{"formula": "Pb2HfRuO6", "sg": "Fm-3m", "xc": "SCAN", "remark": "doubtful: the run may have ended in a false, metastable or unconverged electronic or spin state", "volume [A^3/atom]": 13}
{"formula": "ordered Zr0.5Ti0.5O2", "sg": "No. 13", "case": "under biaxial strain of +1.2% in the (001) plane", "xc": "PET-OMat-S (machine-learned potential)", "volume [A^3/atom]": 13}
{"formula": "zinc-blende HgS", "experiment": "volume = 25.05 Å³/atom (diffraction)", "xc": "PBEsol", "volume [A^3/atom]": 26}
{"formula": "Sn2Si4CGe5", "sg": "No. 8", "case": "pressurized to 4 GPa", "xc": "PBE", "volume [A^3/atom]": 21}
{"formula": "HfN", "sg": "No. 225", "case": "pressurized to 9 GPa", "experiment": "HfN (Fm-3m) at ambient pressure: volume = 11.53 Å³/atom (diffraction)", "xc": "revPBE", "volume [A^3/atom]": 11}
{"formula": "Ga2AlAs2P", "sg": "No. 119", "xc": "PBE+D3", "volume [A^3/atom]": 22}
{"formula": "ordered W0.75Mo0.25Se2", "sg": "No. 187", "xc": "GFN1-xTB (tight binding)", "volume [A^3/atom]": 19}
{"formula": "PtNi3", "sg": "No. 10", "case": "pressurized to 8 GPa", "xc": "PBE", "volume [A^3/atom]": 12}
{"formula": "WCr3O12", "sg": "No. 6", "case": "under biaxial strain of +1.5% in the (001) plane", "xc": "rVV10", "volume [A^3/atom]": 12}
{"formula": "AlBiO3", "sg": "No. 148", "xc": "r²SCAN+D4", "volume [A^3/atom]": 14}
{"formula": "c-BP", "experiment": "volume = 11.77 Å³/atom (diffraction)", "xc": "r²SCAN", "volume [A^3/atom]": 12}
{"formula": "Hg2ZnSTe2", "sg": "P3m1", "xc": "Stillinger-Weber (force field)", "volume [A^3/atom]": 28}
{"formula": "MgCdZn2O4", "sg": "No. 156", "xc": "PET-OMat-S (machine-learned potential)", "volume [A^3/atom]": 13}
{"formula": "Ti2V2GeSi", "sg": "No. 99", "xc": "PBEsol", "volume [A^3/atom]": 14}
{"formula": "Hf2Zr2C3N", "sg": "No. 166", "case": "under biaxial strain of -1.2% in the (0001) plane", "xc": "PET-OMat-S (machine-learned potential)", "volume [A^3/atom]": 12}
{"formula": "Ti", "sg": "No. 225", "experiment": "Ti (P63/mmc): volume = 17.64 Å³/atom (diffraction)", "xc": "LDA", "volume [A^3/atom]": 16}